Calculated properties

compound & symmetry & system & theory & remark & result & experimental value \\
\hline
tetragonal TiHg & P4/mmm, tetragonal & (1 1 0) surface, 12.7 Å film & HISS & - & density of states N(E) averaged over approximately EF ± 0.2 eV 0.450 states/eV per atom; spin polarisation near the Fermi level 9.48 %; largest local spin magnetic moment μ_spin 1.708 μB & - \\
Ba2Y2LiCuSe6 & Pm & - & DFT-r2SCAN & - & GH 27.12 GPa; VRH Young's modulus 67.98 GPa; highest Γ-point phonon frequency of the simulation cell 380.5 1/cm; E_mix (ref. BaYCuSe3 and BaYLiSe3, both P21/m) -3.221 meV/atom; VRH Poisson's ratio 0.253; longitudinal sound velocity vl (polycrystalline) 4.052 km/s & - \\
TiPd3Zn2 & P4/mmm & (101) surface, 11.0 Å film & HSE03 & doubtful: it includes the strain energy of another functional's geometry & surface energy σ 1.64 J m-2 & - \\
rhombohedral strontium titanium oxide & R-3, rhombohedral & (11-20) surface, 10.7 Å film & DFT-PBEsol & - & valence band maximum below the vacuum level 5.83 eV & SrTiO3 (cubic perovskite, Pm-3m): ionisation energy = 7.5 eV ((001) face, photoelectron spectroscopy) \\
orthorhombic TiMo3 & Immm, orthorhombic & - & DFT-PBEsol & - & B0 233 GPa & - \\
monoclinic PdTeO3 & P21/m, monoclinic & ultrathin sheet, 2 layers & DFT-r2SCAN & - & electron band mass 1.41 m_0 & - \\
rock-salt SnSe & Fm-3m & Si substituting for Se, 1 in 16 & DFT-HSE06 & doubtful: it includes the strain energy of another functional's geometry & substitution energy 2.38 eV & - \\
Ti2NbCo4Ag & P2/m & - & PET-OMat-S (machine-learned potential) & - & B0 167 GPa & - \\
YRh2Ga2 & - & (100)-oriented slab, about 8 Å thick (on the ordered crystal's own axes), with Ge for the outermost Ga & DFT-r2SCAN & - & WF 4.16 eV & - \\
tetragonal Ge2Si5 & I-4m2, tetragonal & substitutional tin on the germanium site (Sn_Ge) (site 2 of 2), 12.5% Sn & mTASK & - & theoretical max. energy gap near EF 1.007 eV; theoretical electronic gap between occupied and empty levels 1.007 eV & - \\
monoclinic BaCa2Mg & C2/m, monoclinic & substitutional yttrium on the barium site (Y_Ba), 1 in 8 & DFT-HSE06 & - & density of states N(E) averaged over approximately EF ± 0.4 eV 0.901 states/eV per atom & - \\
orthorhombic Au8Ag3Ga2 & Cmmm, orthorhombic & neutral silver vacancy (V_Ag) (10-fold site), 26-atom cell & DFT-PBEsol & - & density of states N(E) averaged over approximately EF ± 0.4 eV 0.293 states/eV per atom & - \\
hexagonal LaHfAu2Ga2 & P-6m2, hexagonal & - & DFT-r2SCAN & - & unit-cell parameter a 4.455 Å; cell length c 7.284 Å; density 11.28 g/cc; mean NN distance 2.761 Å; closest atom–atom distance 2.574 Å & - \\
monoclinic CaMnF6 & C2/m, monoclinic & (1 0 0) surface, 3.9 Å film & DFT-r2SCAN & - & surface energy σ 0.40 J m-2 & - \\
Cu2Sb-type manganese aluminum germanide & - & substitutional iron on the aluminum site (Fe_Al), 1 in 8 & MACE-MPA-0 (machine-learned potential) & - & substitution energy 0.95 eV & - \\
tetragonal CsRbCd2Sb2 & P4mm, tetragonal & substitutional silicon on the antimony site (Si_Sb) (site 1 of 2), 1 in 8 & vdW-DF2 & doubtful: it includes the strain energy of another functional's geometry & substitution energy 1.50 eV & - \\
monoclinic Sr3Mg2Al4 & C2/m, monoclinic & (0 1 0) surface, 9.6 Å film & BEEF-vdW & - & WF 3.44 eV & - \\
Sr2Ag2Ge & C2/c & - & PET-OMat-S (machine-learned potential) & - & frequency of the lowest Γ-point optical mode (negative values denote imaginary frequencies) 57.91 1/cm & - \\
OsO2Cl2 & I4/mmm & - & r2SCAN+D3(BJ) & - & V/N 19.2 A^3/atom & - \\
orthorhombic AuRhGeSe4 & Imma, orthorhombic & - & DFT-HSE06 & - & density 7.614 g/cc; mean NN distance 2.499 Å; unit-cell parameter a 7.549 Å; lattice parameter b 7.599 Å; cell length c 10.47 Å; mean interatomic distance between selenium and its 4 nearest neighbouring atoms 2.531 Å & - \\
alpha-Sr2VO4 & I4/mmm, tetragonal & - & rev-vdW-DF2 & - & density of states N(E) averaged over approximately EF ± 0.2 eV 0.332 states/eV per atom; spin polarisation near the Fermi level 84.00 % & - \\
tetragonal Co3PdNi2 & P4/mmm, tetragonal & (1 1 0) surface, 7.1 Å film & DFT-PBEsol & - & WF 4.85 eV & - \\
D022 MoNi3 & - & - & DFT-PBEsol & - & V/N 11.4 A^3/atom & MoNi3 (Pmmn): volume = 11.90 Å³/atom (diffraction) \\
CsCl-type YAl & - & (1 1 0) surface, 12.6 Å film & DFT-HSE06 & - & WF 3.51 eV & - \\
Ti2MnFeRh2Al2 & P-4m2 & neutral Mn-on-Rh antisite (site 1 of 2), 32-atom cell, from the pure elements & DFT-PBEsol & - & defect formation energy 1.33 eV & - \\
W2MoCo3 & Pmm2 & - & PET-OMat-S (machine-learned potential) & - & formation energy per atom 0.13 eV per atom & - \\
V5S8 & C2/m & Hf substituting for V (site 1 of 3), 1 in 10 & DFT-r2SCAN & - & unit-cell parameter a 11.49 Å; lattice parameter b 6.995 Å; cell length c 8.112 Å; average distance from the impurity site to the 6 nearest atoms 2.527 Å; relative change in volume per atom 7.434 % & - \\
trigonal Hg2ZnSeTe2 & P3m1, trigonal & neutral selenium-on-mercury antisite (Se_Hg) (next to 4 Te), 24-atom cell, from the pure elements & DFT-r2SCAN & - & defect formation energy 1.82 eV & - \\
SrTaNO2 & Ima2 & - & SOGGA11-X & - & median optical excitation energy 8.931 eV & - \\
trigonal EuCd2Sb2 & P-3m1, trigonal & (10-11) surface, 10.7 Å film & DFT-PBEsol & - & net spin moment 1.40 μ_B/atom & - \\
TaRuCu & I4mm & Mn substituting for Ru, 1 in 9 & DFT-r2SCAN & - & substitution energy 1.17 eV & - \\
MgSc3Pd2 & P4/mmm & - & SCAN+rVV10 & doubtful: it includes the strain energy of another functional's geometry & formation energy per atom -0.69 eV per atom & - \\